Computed values

| compound | symmetry | case | observed | method | result |
|---|---|---|---|---|---|
| CdSnZn₂Te₄ | C2/m | (010)-plane biaxial strain: +1% | - | PET-OMat-S (machine-learned potential) | E_strain 1.072 meV per atom; half-trace of the in-plane stress tensor (compression negative) 0.695 GPa |
| VNbC₂ | I4₁/amd | - | - | BEEF-vdW | cell volume per atom 10.2 Å3/atom |
| NaCuC₂ | P4/mmm | - | - | r2SCAN+D4 | harmonic average of the effective mass of holes over crystal directions 1.571 m₀ |
| Pd₂InF₈ | C2/m | -1% axial strain in the [010] direction | - | DFT-HSE06 | cell volume per atom 14.2 Å3/atom |
| BP | P63/mmc | at 2 GPa | BP (F-43m) at ambient pressure: volume = 11.68 Å³/atom (diffraction) | DFT-r2SCAN | cell volume per atom 10.2 Å3/atom |
| K2BrClF2 | I4mm | - | - | r2SCAN0 | cell volume per atom 22.8 Å3/atom |
| Cd₃PBrI₂ | Pm | - | - | MACE-MPA-0+D3(BJ) (machine-learned potential) | cell volume per atom 34.1 Å3/atom |
| GaB2NP2 | P3m1 | - | - | TASK | me* 0.23 m₀ |